InGaAl₂Sb₄ (indium gallium aluminum antimonide) (Amm2) by DFT-r2SCAN => lattice constant a 4.437 Å, lattice constant b 8.877 Å, lattice constant c 12.48 Å, density 4.901 g/cm³, mean distance to the nearest neighbour 2.686 Å
ordered Ti₀.₅Zr₀.₅B (Amm2) by DFT-r2SCAN => electron-phonon coupling constant λ 0.430, electrons' mean free path at 300 K 4.251 nm
rock-salt ZrC (Fm-3m), +3% biaxial strain in the (110) plane by LDA+SOC => calculated band gap 0.00 eV
Ba₂LaTaS₆ (barium lanthanum tantalum sulfide) (R3̄) by DFT-PBEsol (remark: doubtful) => static dielectric constant 68.8
Ag₂FeSnS₄ (silver iron tin sulfide) (Fmm2) by OFR2 => largest spin moment on one atom 3.103 μB
Nb₃MoAl₂C₂ (niobium molybdenum aluminum carbide) (P3m1) by DFT-r2SCAN => density of states within about 0.2 eV of the Fermi level 0.365 states/eV per atom
Li2ZnCl2Br2 (Cmmm) by DFT-HSE06 => calculated smallest direct gap 4.611 eV, shear modulus (Hill average) 12.20 GPa, Young's modulus (Hill average) 31.52 GPa, Poisson's ratio (Hill average) 0.292, longitudinal speed of sound in a polycrystal 3.462 km/s, transverse speed of sound in a polycrystal 1.876 km/s
InGaAl₂N₄ (indium gallium aluminum nitride) (R3̄m), biaxially strained by +1% in the (0001) plane by DFT-r2SCAN => lattice constant a 3.029 Å, lattice constant c 29.57 Å, density 6.245 g/cm³, mean distance to the nearest neighbour 2.107 Å, shortest distance from N to its first shell of neighbours 2.068 Å, longest distance from N to its first shell of neighbours 2.276 Å
PbCd₄Se₅ (lead cadmium selenide) (Imm2) by DFT-PBEsol => electron effective mass 0.60 electron masses
GeSi3 (Cmcm) by WC => calculated band gap 0.36 eV
intermetallic Sc₂HfCu (P4/mmm), uniaxial [001] strain of -0.5% by BEEF-vdW (remark: without LO-TO splitting) => highest zone-center phonon 182 cm⁻¹
BaCu₂O₂ (barium copper oxide) (I4₁/amd), +4.5% [001]/[100] shear strain by SevenNet-0+D3(BJ) (machine-learned potential) => energy relative to the unstrained cell 2.062 meV/atom, shear stress 0.903 GPa
tetragonal copper cadmium germanium selenide, biaxially strained by -3.6% in the (001) plane by DFT-PBEsol (remark: without LO-TO splitting) => highest zone-center phonon 270 cm⁻¹; vs experiment: unstrained Cu2CdGeSe4 (Pmn21): highest zone-centre phonon 277 cm⁻¹ (powder, 295 K, micro-Raman)
BiS₂SbTe (Cm) by rVV10 => electron effective mass 0.55 electron masses
FeB-type MnB (Pnma), +1% biaxial strain in the (100) plane by DFT-r2SCAN => longest distance from Mn to its first shell of neighbours 2.242 Å, strain normal to the (100) plane -0.789 %
CrCuSi₂Te₆ (R3) by DFT-r2SCAN => magnetic moment 0.20 μB per atom